Computed values

When AgGaS2 (I-42d) is measured, the volume is 21.30 Å³/atom (diffraction). At the PET-OMAD-S (machine-learned potential) level, AgGaS2 (Pna21) shows a volume of 21.0 Å³/atom.

Measurements on YTaO4 (phase not stated) find an optical gap of 5.1 eV (undoped, absorption and luminescence spectra). At the HSE06 hybrid DFT level, the (100) surface of tetragonal yttrium tantalate (YTaO4) (I4_1md) (10.4 Å film) shows a calculated bandgap of 4.34 eV.

At the r2SCAN meta-GGA level, monoclinic Ge4Sn3 (C2/m) shows a formation energy of 0.04 eV atom⁻¹.

According to r2SCAN meta-GGA, a neutral vacant Te site (6-fold site) in a sheet of SeTe2 (48-atom cell) (remark: doubtful) has an E_vac − E_VBM of 5.75 eV.

At the PET-MAD-S 1.6 (machine-learned potential) level, monoclinic C3N2Ti6 (C2/m) shows a volume of 10.8 Å³/atom.

At the DFT (PBEsol) level, orthorhombic AuNi4Zn3 (Pmma) shows a near-Fermi-level density of states (DOS, window half-width ≈ 0.4 eV) of 0.627 states/eV per atom.

According to PBEsol+SOC, a P-on-O substitution in cubic Mg3O4Zn (P-43m) (1 in 16) has a total spin magnetic moment of the cell of 0.999 Bohr magnetons, a max. atomic spin moment m_s of 0.305 Bohr magnetons and a largest orbital moment magnitude on any atom of 0.057 Bohr magnetons.

At the HISS+SOC level, orthorhombic cesium tin fluoride (CsSnF3) (Pnma) (remark: doubtful: this method may have relaxed the cell to another structure than the given one) shows a calculated direct band gap of 5.014 eV.